{"compound": "monoclinic Ca2Si2Se3Te3", "space_group": "Cm", "method": "PBEsol", "near-Fermi-level density of states (DOS, window half-width ≈ 0.2 eV) [states/eV per atom]": 0.301}
{"compound": "Pb3Ti2SnO9", "space_group": "Cm", "system": "+1.5% shear strain between [001] and [010]", "method": "PBEsol", "strain energy [meV/atom]": 0.208, "shear stress σs [GPa]": 1.066}
{"compound": "BaCaHf2O6", "space_group": "Amm2", "system": "on the lattice of BaSrHf2O6", "method": "LDA", "theoretical min. direct gap [eV]": 3.860}
{"compound": "AgScTe2", "space_group": "P4/mmm", "system": "at 1 GPa", "method": "PBE", "volume per atom [Å3/atom]": 26}
{"compound": "tetragonal lead(II) zirconate", "space_group": "I4/m", "method": "PBEsol", "theoretical E_gap [eV]": 2.3}
{"compound": "LaNiSi", "space_group": "I41md", "system": "-4.5% biaxial strain in the (001) plane, other dimensions held", "method": "PBEsol", "near-Fermi-level density of states (DOS, window half-width ≈ 0.2 eV) [states/eV per atom]": 0.735, "strain energy [meV/atom]": 62.24, "mean in-plane stress (negative in compression) [GPa]": -12.20}
{"compound": "tetragonal Ta2SrBaO6", "space_group": "P4/mmm", "method": "PBE", "volume per atom [Å3/atom]": 14}
{"compound": "monoclinic InAg", "space_group": "Pm", "system": "under biaxial strain of +0.8% in the (001) plane", "method": "PBEsol", "strain energy [meV/atom]": 0.718, "mean in-plane stress (negative in compression) [GPa]": 0.697}
{"compound": "monoclinic Ga3AlO6", "space_group": "Cm", "method": "PBE", "harmonic mean of the directional hole effective masses [m_e]": 3.228}
{"compound": "monoclinic HgZn3Se4", "space_group": "Pm", "system": "under biaxial strain of -1.5% in the (010) plane", "method": "PBEsol", "conduction-band effective mass [m_e]": 0.06}
{"compound": "rhombohedral InCdScO4", "space_group": "R3m", "system": "under biaxial strain of +0.8% in the (0001) plane", "method": "PBEsol", "a-axis lattice constant [Å]": 3.483, "c-axis length [Å]": 27.67, "mass density [g/cc]": 5.762, "mean nearest-neighbour distance [Å]": 2.115, "shortest In–neighbor distance in the first coordination shell [Å]": 2.237, "d_max from In to its first coordination shell [Å]": 2.253}
{"compound": "Ti2P", "space_group": "P-62m", "method": "PBEsol", "formation energy per atom [eV per atom]": -1.2}
{"compound": "RbNiSbO4", "space_group": "R-3", "method": "PBE+U", "volume per atom [Å3/atom]": 18}
{"compound": "GaAlO3", "space_group": "P21", "system": "+1.5% uniaxial strain along [100]", "method": "GLLB-SC", "conduction-band effective mass [m_e]": 0.47}
{"compound": "monoclinic InSc2YN4", "space_group": "P2/m", "method": "r2SCAN", "volume per atom [Å3/atom]": 13}
{"compound": "cubic WTi3C4", "space_group": "Pm-3m", "method": "PBE", "volume per atom [Å3/atom]": 10}
{"compound": "monoclinic Ge3Si", "space_group": "C2/m", "system": "uniaxially strained by +3% along [001]", "method": "GFN1-xTB (tight binding)", "strain energy [meV/atom]": 6.342, "uniaxial tensile stress (negative in compression) [GPa]": 2.801}
{"compound": "Cd3ZnS4", "space_group": "Cm", "system": "-1.2% uniaxial strain along [100]", "method": "PBEsol", "volume per atom [Å3/atom]": 23}
{"compound": "wurtzite beryllium telluride", "system": "under biaxial strain of -1.5% in the (0001) plane", "method": "PBE", "a-axis lattice constant [Å]": 3.931, "c-axis length [Å]": 6.618, "mass density [g/cc]": 5.123, "mean nearest-neighbour distance [Å]": 2.424, "shortest Te–neighbor distance in the first coordination shell [Å]": 2.424, "d_max from Te to its first coordination shell [Å]": 2.457, "experimental value": "unstrained BeTe (zincblende, F-43m): density 5.09 g/cm³ (calculated density)"}
{"compound": "monoclinic ZnMgBr4", "space_group": "P2/m", "system": "in the unit cell of MgZnCl4", "method": "PBEsol+D3", "theoretical E_gap [eV]": 3.5}
{"compound": "orthorhombic plumbous oxide", "space_group": "Pmn21", "system": "under biaxial strain of -0.75% in the (010) plane", "method": "HSE06@PBE", "theoretical min. direct gap [eV]": 2.639, "experimental value": "unstrained PbO (P4/nmm): smallest direct gap 2.84 eV (300 K, optical absorption)"}
{"compound": "orthorhombic FeCsS2", "space_group": "Immm", "system": "uniaxially strained by +1% along [010]", "method": "r2SCAN", "volume per atom [Å3/atom]": 30, "experimental value": "unstrained FeCsS2 (Immm): volume 28.79 Å³/atom (diffraction)"}
{"compound": "tetragonal ZnIr2B2", "space_group": "I4/mmm", "system": "under biaxial strain of -2.4% in the (001) plane", "method": "PBE", "a-axis lattice constant [Å]": 2.917, "c-axis length [Å]": 13.10, "mass density [g/cc]": 14.05, "mean nearest-neighbour distance [Å]": 2.218, "shortest Ir–neighbor distance in the first coordination shell [Å]": 2.147, "d_max from Ir to its first coordination shell [Å]": 2.147, "experimental value": "unstrained ZnIr2B2 (I4/mmm): a = 2.963, c = 12.621 Å (diffraction)"}
{"compound": "Rb2Cr4O9", "space_group": "P42/m", "method": "PBE+U", "volume per atom [Å3/atom]": 17}
{"compound": "tetragonal SnSiGe2", "space_group": "P-4m2", "system": "uniaxially strained by -2% along [100]", "method": "PBE", "frequency of the lowest Γ-point optical mode (negative values denote imaginary frequencies) [cm^-1]": 68.10}
{"compound": "orthorhombic Cd2CaS3", "space_group": "Cmmm", "method": "WC", "near-Fermi-level density of states (DOS, window half-width ≈ 0.2 eV) [states/eV per atom]": 0.183}
{"compound": "cubic strontium hafnium oxide", "space_group": "Pm-3m", "method": "PBEsol", "frequency of the lowest Γ-point optical mode (negative values denote imaginary frequencies) [cm^-1]": -33.84, "one-third of the trace of the high-frequency dielectric tensor": 4.432, "static refractive index n(0) averaged over directions": 2.105, "optical anisotropy Δn (ne − no)": 0.000}
{"compound": "monoclinic Ge2Si3", "space_group": "C2/m", "system": "under biaxial strain of +1% in the (001) plane", "method": "PET-MAD-S 1.6 (machine-learned potential)", "strain energy [meV/atom]": 2.072, "mean in-plane stress (negative in compression) [GPa]": 1.524}
{"compound": "cubic zirconium titanate", "space_group": "F-43m", "method": "PBEsol", "formation energy per atom [eV per atom]": -3.1, "experimental value": "ZrTiO4 (alloy, Pbcn): formation enthalpy -2024 kJ/mol (298 K, oxide-melt solution calorimetry)"}
{"compound": "GeSc2TiO6", "space_group": "R3", "method": "PBE", "remark": "doubtful: it includes the strain energy of another functional's geometry", "formation energy per atom [eV per atom]": -2.8}
{"compound": "cubic InPt4Pr", "space_group": "F-43m", "method": "MACE-MPA-0 (machine-learned potential)", "volume per atom [Å3/atom]": 19}
{"compound": "diantimony tritelluride", "system": "free-standing 2D crystal, +1.6% uniaxial strain along the shortest lattice vector", "method": "PBEsol", "strain energy [meV/atom]": 1.238, "uniaxial membrane stress (negative in compression) [N/m]": 0.910}